RbNbB2O6 (Cc) | DFT-r2SCAN | average volume per atom: 13.9 Å³/atom [observed: RbNbB2O6 (Pc): volume = 13.71 Å³/atom (diffraction)]
Hf3MoC4 (R-3m) | DFT-r2SCAN | average volume per atom: 11.9 Å³/atom
CaZn(SCN)4 (P1) | DFT-r2SCAN | average volume per atom: 23.3 Å³/atom
Ti2CuH3 (P4/nmm) | DFT-r2SCAN | average volume per atom: 8.6 Å³/atom
Br3Cl (Pmmn) | r²SCAN+rVV10 | average volume per atom: 29.5 Å³/atom
Cd2OF2 (P-4m2) | r²SCAN+D4 | average volume per atom: 14.4 Å³/atom
LiAlS2 (P3m1) | DFT-r2SCAN | average volume per atom: 17.2 Å³/atom
chalcopyrite CdSnP2 (I-42d) | DFT-HSE06 | average volume per atom: 25.5 Å³/atom
InGa2AsTe3 (Cm) | DFT-r2SCAN | average volume per atom: 30.7 Å³/atom
InTaO3 (R-3) | DFT-HSE06 | average volume per atom: 18.8 Å³/atom
Cs2AgSbI6 (I4/m) | r²SCAN+rVV10 | average volume per atom: 41.9 Å³/atom
RaI2 (Fm-3m) | r²SCAN+rVV10 | average volume per atom: 49.7 Å³/atom
SrCaCu4Ga2 (R-3m) | r²SCAN+rVV10 | average volume per atom: 19.5 Å³/atom
Na4BiH (P-6) | DFT-r2SCAN | average volume per atom: 29.3 Å³/atom
BaGe3Se6 (P1) | r²SCAN+rVV10 | average volume per atom: 27.9 Å³/atom
Ti2ReIn (Fm-3m) | DFT-r2SCAN | average volume per atom: 16.6 Å³/atom